Q: What does r2SCAN+U give for Sn₈W₈O₃₃ (space group P1)?
A: The E_form is -1.95 eV/atom.

Task: estimate the DFT-r2SCAN result for a neutral N monovacancy (VN) in Y₂Zr₂N₃ (space group C2/m) (N-rich chemical potentials).
Answer: formation enthalpy 4.54 eV

Q: What does DFT-r2SCAN give for the (010) surface of CuMg14AlO16 (space group Pmmm) (remark: may be polar)?
A: The surface energy γ is 1.05 J/m².

Q: What does r2SCAN+rVV10 give for TiVSe₄ (001) (space group P2/m)?
A: The workfunction is 5.67 eV.

Task: estimate the r2SCAN+rVV10 result for Tl₃TaTe₄ (space group I4̄3m).
Answer: theoretical density 7.61 g/cc, ΔE vs. competing phases 14 meV per atom and cohesive energy (E_coh) 3.53 eV/atom

Q: What does RPBE give for GaSn₂Bi (114) (space group I4̄2d)?
A: The surface energy γ is 0.33 J/m².

Task: estimate the DFT-r2SCAN result for Ba₆Ti₃Te₂O₁₈ (space group Cm).
Answer: E_form -2.79 eV/atom

Task: estimate the DFT-r2SCAN result for TlSbO₄ (space group P2/c).
Answer: E_form -1.24 eV/atom

Q: What does DFT-r2SCAN give for CaLaMgPN₄ (space group I4̄)?
A: The magnetization M is 0.00 μB per atom.

Task: estimate the r2SCAN+rVV10 result for CsYAc₂Sb₂Te₂ (space group R3̄m).
Answer: atomic volume 39.3 Å^3/atom

Task: estimate the r2SCAN+rVV10 result for Li₁₁Ga₄C₂₄ (space group P3̄m1).
Answer: elastic shear modulus 77 GPa and modulus of elasticity in tension 187 GPa

Task: estimate the DFT-r2SCAN result for V₂Re (100) (space group P4₂/mnm).
Answer: workfunction 4.45 eV

Q: What does DFT-HSE06 give for Y₂Al₂C₃ (space group C2/m)?
A: The theoretical E_g^dir is 0.87 eV and the theoretical E_g (with SOC) is 0.23 eV.

Task: estimate the r2SCAN+rVV10 result for MgBe₄Se₂S₃ (space group C2).
Answer: K_0 82 GPa

Task: estimate the r2SCAN+rVV10 result for Pd₃S₈ (space group R3̄).
Answer: K_0 81 GPa

Task: estimate the DFT-PBEsol result for K2MgSnSe2S2 (space group P-421m).
Answer: magnetization M 0.00 μB per atom

Q: What does DFT-r2SCAN give for Li₂CaTiO₄ (space group P3₁21)?
A: The magnetization M is 0.00 μB per atom.

Q: What does r2SCAN+rVV10 give for CsNaBa2Hg2Te2Se2F2 (space group Cm)?
A: The magnetization M is 0.00 μB per atom.

Task: estimate the DFT-r2SCAN result for calcium pernitride (space group I4/mmm) (without spin polarization).
Answer: theoretical density 2.99 g/cc, cohesive energy (E_coh) 4.50 eV/atom and DOS at E_F 0.416 per eV per atom

Q: What does DFT-r2SCAN give for CaScMg₇Sn (space group P4/nmm)?
A: The elastic shear modulus is 15 GPa and the modulus of elasticity in tension is 38 GPa.

Q: What does HSE06+D3 give for Cd₅(SH)S₄Cl (space group Pmn2₁)?
A: The atomic volume is 22.6 Å^3/atom.

Q: What does DD-r2SCANH with spin-orbit coupling give for Hg2Zn2Se3S (space group Pc)?
A: The theoretical bandgap is 1.28 eV.

Q: What does r2SCAN+rVV10 give for thallium(I) metavanadate (100) (space group Pbcm) (remark: perhaps lowered by a distortion)?
A: The surface energy γ is 0.35 J/m².

Task: estimate the r2SCAN+U result for YMoO₃ (space group Pnma).
Answer: elastic shear modulus 71 GPa and modulus of elasticity in tension 190 GPa

Task: estimate the DFT-r2SCAN result for lithium niobite (space group R3m).
Answer: theoretical bandgap 1.88 eV

Task: estimate the DFT-r2SCAN result for ThPtSi (space group I4₁md).
Answer: atomic volume 21.4 Å^3/atom

Q: What does r2SCAN+rVV10 give for CaMgTe₂ (space group I4₁/amd)?
A: The theoretical density is 4.55 g/cc, the ΔE vs. competing phases is 47 meV per atom and the cohesive energy (E_coh) is 3.69 eV/atom.

Task: estimate the r2SCAN+rVV10 result for La₃ScO (221) (space group Pm3̄m).
Answer: surface energy γ 1.22 J/m²

Q: What does r2SCAN+rVV10 give for NaH₂S₃ (space group P1)?
A: The atomic volume is 18.2 Å^3/atom.

Task: estimate the derived from HSE06, and from the study of self-trapping (r2SCAN+rVV10, with the carrier's self-interaction removed), with any spin-orbit correction result for Sm₄(HO₂)(SeO₄)₄(OH)₃·4H₂O (space group P1) (remark: 4f levels left out).
Answer: theoretical E_g (incl. any SOC shift) − STH level depth 1.61 eV

Q: What does DFT-r2SCAN give for 4H-GaAs (space group P63mc)?
A: The atomic volume is 22.7 Å^3/atom.
In experiments on GaAs (F-43m), the volume is 22.59 Å³/atom (diffraction).

Task: estimate the DFT-HSE06 result for corundum-type Mg₄Nb₂O₉.
Answer: theoretical E_g^dir 5.28 eV